Simulation summary

| compound | space group | case | method | remark | result | expt. |
|---|---|---|---|---|---|---|
| monoclinic Sn3TiS7Se | Pm | - | HSE06+D3 | - | volume per atom 22.9 Å³/atom | - |
| hexagonal Hf4C2AsTe | P-6m2 | (11-20) face, 6.9-Å-thick slab | HSE12s | - | workfunction 3.96 eV | - |
| orthorhombic CoVSi | Pnma | (001) face, 13.5-Å-thick slab | r2SCAN | - | surface energy per unit area 3.25 J m-2 | - |
| orthorhombic InB4P5 | Imm2 | In-site Al, 1/5 substitution | PBEsol | doubtful: it relaxed to a cell whose proportions differ from the given one's by over 8% | D(E) averaged from about 0.4 eV below to about 0.4 eV above E_F 0.086 states/eV per atom | - |
| rhombohedral Ga3In3Se8 | R-3m | - | HSE06 | - | D(E) averaged from about 0.4 eV below to about 0.4 eV above E_F 0.242 states/eV per atom | - |
| Rb2CaZn2Se3S | Cm | - | r2SCAN | doubtful | harmonic mean of the directional hole effective masses 0.817 mₑ | - |
| L21 AlPd2Ti | - | (110) face, 15.3-Å-thick slab | r2SCAN | - | workfunction 4.31 eV | - |
| orthorhombic-I HfO2 | Pbca | (010) surface, 15.0 Å film | PBEsol | - | ionisation energy 7.15 eV | - |
| monoclinic Li2MgSiSTe3 | Cm | - | PBEsol | - | Debye temperature from elastic wave velocities 199.0 K | - |
| Ge2Sb2SeTe4 | Cm | - | HSEsol | - | calculated electronic band gap 0.00 eV | Ge2Sb2SeTe4 (alloy, R-3m): band gap = 0.59 eV (film, FTIR reflectance and ellipsometry) |
| Pt5InBi | P4/mmm | neutral Pt-on-Bi antisite, 28-atom cell | HSE06 | - | D(E) averaged from about 0.4 eV below to about 0.4 eV above E_F 0.456 states/eV per atom | - |
| trigonal MnLiCs2H6 | P-3m1 | H-site O, 16.7% O-doped | r2SCAN | - | calculated largest energy gap near the Fermi level 1.752 eV; calculated E_LUMO − E_HOMO 1.752 eV | - |
| tetragonal UOS | P4/nmm | S-site Br, 1/8 substitution | HSE06 | - | total spin moment m_s of the cell 16.93 Bohr magnetons; maximum local spin moment 1.750 Bohr magnetons | - |
| trigonal Ag2SrTe2 | P-3m1 | (10-11) face, 7.1-Å-thick slab | PBEsol | - | conduction band minimum below the vacuum level 3.26 eV | - |
| Ag2V4O11 | P-1 | - | DD-r²SCANH | - | calculated largest energy gap near the Fermi level 2.437 eV; calculated E_LUMO − E_HOMO 2.437 eV | Ag2V4O11 (C2/m): band gap = 2.0 eV (nanostructure, diffuse reflectance) |
| monoclinic In3Ni7 | C2/m | (010) face, 7.6-Å-thick slab | r²SCAN-L | - | workfunction 4.44 eV | - |